crystal  space group  case  method  remark  volume [Å³/atom]  measured
Ag$_{3}$Zn$_{6}$Ga$_{2}$BO$_{12}$  I222, #23  +2.25% (010) biaxial strain  GGA-PBEsol  -  11.8  -
MgSc2HfO6  P-6m2  -  vdW-DF3-opt1  -  12.0  -
Ni8CuRhAl10  I4/mmm  +4.5% biaxial strain in the (001) plane  r²SCAN  -  12.5  -
CaAl$_{2}$ZrO$_{6}$  R3, #146  -  r²SCAN  -  10.1  -
La$_{3}$VSb$_{5}$  P6$_{3}$/mcm, #193  -  PET-OMat-S (machine-learned potential)  -  27.5  -
K$_{3}$SiBr$_{7}$  P4/mbm, #127  -  SevenNet-l3i5 (machine-learned potential)  -  34.9  -
Si$_{2}$CN$_{4}$  Aea2, #41  -  GGA-PBEsol  -  13.4  -
Cr4AlGa  Cmmm  -  r²SCAN  -  12.2  -
ordered CdS$_{0.25}$Se$_{0.75}$  Amm2, #38  -  r²SCAN  -  28.1  -
ZrTa$_{3}$C$_{3}$Si  R3m, #160  -  r²SCAN  -  13.0  -
Au2Pb3  P63/mmc  -  AM05  -  26.4  -
NiAu4  I4/mmm  -  r²SCAN  -  16.1  -
CoNi$_{2}$Cd  P4/mmm, #123  -  GGA-PBEsol  -  12.5  -
Ti$_{2}$MoPt  P4/mmm, #123  -  r²SCAN  -  15.6  -
In$_{4}$GaN$_{4}$Sb  R3m, #160  -  r²SCAN+rVV10  -  17.6  -
Ti$_{3}$VC$_{3}$  Cmcm, #63  -  SOGGA  -  10.8  -
metacinnabar (mercury sulfide)  -  -0.75% (001) biaxial strain  HSE  doubtful: the k-mesh, or the interpolation on it, may be too coarse  25.9  unstrained HgS (F-43m): volume 25.05 Å³/atom (diffraction)
alpha-tin  Fd$\bar{3}$m, #227  -  MS2  -  34.7  volume 34.19 Å³/atom (diffraction)
KAsS3  Immm  -  PET-MAD-S 1.6 (machine-learned potential)  -  27.7  -
TiNb$_{2}$WC$_{4}$  R3m, #160  -  HSE  -  10.5  -
CuGa$_{4}$AlTe$_{8}$  P$\bar{4}$2m, #111  +3% uniaxial deformation along [001]  r²SCAN  -  30.9  -
C10H14N4O3  P-1  at 2 GPa  rVV10  -  8.3  C10H14N4O3 (P-1) at ambient pressure: volume 9.83 Å³/atom (298 K, diffraction)
Au2InGa2  P63/mmc  +2% uniaxial strain along [0001]  CHGNet 0.3.0 (machine-learned potential)  -  21.1  -
Zn4SiGe3O12  Cm  +3% biaxial strain in the (010) plane  rigid-ion Morse (force field)  -  14.1  -
Cd$_{4}$Zn$_{2}$S$_{3}$Te$_{3}$  Cm, #8  +0.5% (001) biaxial strain  Stillinger-Weber (force field)  -  27.2  -
YScCS  P6$_{3}$mc, #186  -  PET-OMAD-S (machine-learned potential)  -  16.7  -
AlAsS$_{2}$  P2/c, #13  at 3 GPa  PET-OMAD-S (machine-learned potential)  -  18.4  -
B$_{3}$N$_{2}$As  Fmm2, #42  -  r²SCAN+D3(BJ)  -  12.1  -
Fe2P-type Pt$_{2}$Ge  -  -  r²SCAN  -  15.5  -
Sb3Ga3P2As4  P3m1  -  PET-MAD-S 1.6 (machine-learned potential)  doubtful: it relaxed to a cell whose proportions differ from the given one's by over 8%  28.0  -
C$_{6}$N$_{6}$O$_{3}$  P2$_{1}$/c, #14  at 6 GPa  r²SCAN+D3(BJ)  -  10.3  C6N6O3 (P21/c) at ambient pressure: volume 13.90 Å³/atom (293 K, diffraction)
CoPdZrSi$_{2}$  F222, #22  -  GGA-PBEsol  -  14.3  -